DFT results

AgRu7 in No. 123 was studied in GFN1-xTB (tight binding) (remark: without LO-TO splitting), where its top zone-centre optical mode equals 206 1/cm.
stannite-type Cu2HgSnS4 was studied in N12 (remark: without LO-TO splitting), where its top zone-centre optical mode equals 345 1/cm.
K4Na2AsSb in P-6m2 was studied in GAM (remark: without LO-TO splitting), where its top zone-centre optical mode equals 143 1/cm.
Ge4Si3C in No. 6 was studied in r²SCAN (remark: without LO-TO splitting), where its top zone-centre optical mode equals 601 1/cm.
Cs2CaMgAs2 in No. 115 was studied in r²SCAN (remark: without LO-TO splitting), where its top zone-centre optical mode equals 245 1/cm.
BiVO4 in No. 12 (constrained to the InVO4 lattice) was studied in SevenNet-l3i5 (machine-learned potential) (remark: without LO-TO splitting), where its top zone-centre optical mode equals 925 1/cm. As measured, unstrained BiVO4 (monoclinic scheelite (clinobisvanite), C2/c) has a highest zone-centre phonon of 826 cm⁻¹ (powder, Raman spectroscopy).
Within HSE06+D3, Mg4Cl3FAt4 in No. 121 (remark: without LO-TO splitting) is found to have a top zone-centre optical mode of 326 1/cm.
Within PET-OMAD-S (machine-learned potential), Na2InSbI6 in R3 (remark: without LO-TO splitting) is found to have a top zone-centre optical mode of 142 1/cm.
Within rev-vdW-DF2, HgTe in No. 216 (+1% axial strain in the [111] direction) (remark: without LO-TO splitting) is found to have a top zone-centre optical mode of 103 1/cm. Experimentally, HgTe (zinc blende, F-43m) has a highest zone-centre phonon of 116 cm⁻¹ (film, 1.5 K, resonant Raman scattering).
Within r²SCAN, Zr4Sc2C3 in No. 12 (remark: without LO-TO splitting) is found to have a top zone-centre optical mode of 569 1/cm.
Within GGA-PBEsol, In4Al2AsSb5 in No. 156 ((0001) in-plane biaxial strain of +1%) (remark: without LO-TO splitting) is found to have a top zone-centre optical mode of 309 1/cm.
h-BN (+1.5% axial strain in the [1-100] direction) was studied in r²SCAN+rVV10 (remark: without LO-TO splitting), where its top zone-centre optical mode equals 1349 1/cm. In experiments on unstrained BN (hexagonal, AA' stacking, P63/mmc), the highest zone-centre phonon is 1367 cm⁻¹ (infrared spectroscopy).